Calculated properties

rocksalt CdSe by DFT (r2SCAN) → mean atomic volume 23.0 Å^3/atom; vs lab value: CdSe (P63mc): volume = 28.05 Å³/atom (diffraction)
NdRh2BeB [F222] by DFT (r2SCAN) → mean atomic volume 15.6 Å^3/atom
BaBrO<sub>2</sub>(ClO<sub>2</sub>) [Cm], spin polarization neglected by DFT (r2SCAN) → mean atomic volume 17.9 Å^3/atom
ThAsF [P4/nmm] by DFT (r2SCAN) → mean atomic volume 19.9 Å^3/atom
BaPtP [P6<sub>3</sub>/mmc] by DFT (r2SCAN) → mean atomic volume 24.2 Å^3/atom
HfO<sub>2</sub> [P-3m1] by DFT (r2SCAN) → mean atomic volume 14.6 Å^3/atom; vs lab value: HfO2 (P21/c): volume = 11.53 Å³/atom (diffraction)
SnRe2O9 [C2/c] by DFT (r2SCAN) → mean atomic volume 15.9 Å^3/atom
Rb<sub>2</sub>SrHfO<sub>4</sub> [Pc] by DFT (r2SCAN) → mean atomic volume 22.7 Å^3/atom
Ca<sub>2</sub>PdH<sub>5</sub> [I4mm] by DFT (r2SCAN) → mean atomic volume 11.1 Å^3/atom
KPt<sub>3</sub>AlSi [P-6m2] by DFT-PBE → mean atomic volume 18.3 Å^3/atom
Ho<sub>2</sub>AlSn<sub>2</sub> [P4/mbm] by DFT (r2SCAN) → mean atomic volume 24.7 Å^3/atom
La<sub>2</sub>YGa<sub>2</sub> [P4/mbm] by DFT (r2SCAN) → mean atomic volume 28.7 Å^3/atom
AgInTe2 [I-42d] by r2SCAN+rVV10 → mean atomic volume 33.5 Å^3/atom; vs lab value: volume = 33.02 Å³/atom (diffraction)
InBi<sub>2</sub>Cl [R3m] by DFT (r2SCAN) → mean atomic volume 34.9 Å^3/atom
Li2MgGa2 [R-3m] by DFT-PBEsol → mean atomic volume 15.9 Å^3/atom
MgNiF<sub>6</sub> [R-3] by DFT (r2SCAN) → mean atomic volume 11.0 Å^3/atom